Calculated properties

We ran G0W0@r2SCAN on A15 Mo3Ge and found that its τ_e at 2 eV (G₀W₀) is 9.3 fs, its mean free path for inelastic scattering of 2 eV electrons at the G0W0 level is 3.1 nm, its mean free path for inelastic scattering of 5 eV electrons at the G0W0 level is 0.8 nm, its G0W0 hole lifetime at 2 eV is 15.2 fs and its hole IMFP at 2 eV (G0W0) is 4.3 nm. When PbPo (space group P6_3/mmc) is calculated with r2SCAN+rVV10, the magnetic moment per atom is 0.0 Bohr magnetons per atom. In experiments on Ca3GeO (Imma), the band gap is 0.8 eV (powder, diffuse reflectance). We ran DFT-r2SCAN on Ca3GeO (space group Pnma) and found that its calculated band gap is 0.4 eV. We ran HSE06, intrinsic part, bands filled at 300 K on ThBiSb (space group I4/mmm) and found that its HSE06 SHC is 59 ħ/e S/cm and its σ_SH (HSE06, spin ∥ spin current) is 459 ħ/e S/cm. When La2PbSe (space group P4/mmm) is calculated with PBEsol with the coupling to phonons, with spin-orbit coupling, the Sommerfeld coefficient with SOC is 2.65 mJ/(mol K²). We ran DFT-r2SCAN on a (11-23)-oriented surface of Sr3PbO4 (space group R3m) (remark: may be polar) and found that its γ_surf is 0.8 J/m2. We ran r2SCAN+rVV10 on AgCuHgZnBr6 (space group C2) and found that its E_form is -0.6 eV atom⁻¹. When a (131)-oriented surface of Sc6SiS5 (space group C2/m) is calculated with DFT-r2SCAN, the vacuum work function is 3.0 eV. When Na2ScIn3Te6 (space group P-3m1) is calculated with r2SCAN+rVV10, the volumetric mass density is 5.68 g/cc, the E_compound − E_competing phases is 20 meV atom⁻¹, the crystal binding energy relative to isolated atoms is 3.29 eV atom⁻¹ and the Fermi-level density of states is 0.15 per eV per atom. When GeTc2O6 (space group P-31m) is calculated with DFT-HSE06, the calculated E_g^dir is 2.93 eV and the calculated band gap with SOC is 2.87 eV. When a (01-13)-oriented surface of ScMg8N2 (space group P-3m1) is calculated with DFT-r2SCAN, the γ_surf is 0.8 J/m2. We ran r2SCAN+rVV10 on Ca3Y2Te3Se2 (space group R3m) and found that its calculated band gap is 0.0 eV. When Sc6SiN4 (space group I4/mmm) is calculated with DFT-PBEsol, the E_form is -1.6 eV atom⁻¹. When Zn3BeSe4 (space group P-43m) is calculated with Boltzmann equation in r2SCAN, the proportion of κ_L due to wave-like phonon tunnelling at 300 K (Boltzmann equation, r2SCAN) is 0.95 %, the lattice thermal conductivity anisotropy ratio κ_max/κ_min at 300 K (BTE, r2SCAN) is 1.00, the lattice thermal conductivity along the least conductive direction at 300 K (BTE, r2SCAN) is 15.97 W m-1 K-1, the average phonon linewidth-to-frequency ratio at 300 K from the Boltzmann transport equation with r2SCAN is 0.67 % and the isotropic average of the lattice thermal conductivity at 300 K at the r2SCAN level is 16.0 W m-1 K-1. We ran r2SCAN+rVV10 on NaGaSe2 (space group I4/mcm) and found that its cell volume per atom is 23 Å3/atom. When MgW4O12 (space group P1) is calculated with r2SCAN+U, the E_form is -2.2 eV atom⁻¹.